We ran DFT (r2SCAN) on fcc Co and found that its elastic constant C12 is 174.9 GPa, its elastic constant C44 is 168.1 GPa, its largest spin moment on one atom is 1.891 μB, its Poisson's ratio (Hill average) is 0.282, its longitudinal speed of sound in a polycrystal is 6.294 km/s and its transverse speed of sound in a polycrystal is 3.470 km/s. In experiments on Co (Fm-3m), the C12 is 160 GPa (298 K), the C44 is 92 GPa (298 K) and the Poisson's ratio is 0.337 (β (fcc), 298 K). In experiments on Co (P63/mmc), the transverse speed of sound is 3.1 km/s (293 K). In experiments on Co (cubic close-packed (fcc), nanocrystalline, Fm-3m), the ordered moment is 1.8 μB (film, 21.6 nm, for Co, 300 K, SQUID magnetometry). In experiments on Co (hcp, P63/mmc), the longitudinal speed of sound is 5798 m/s (polycrystal).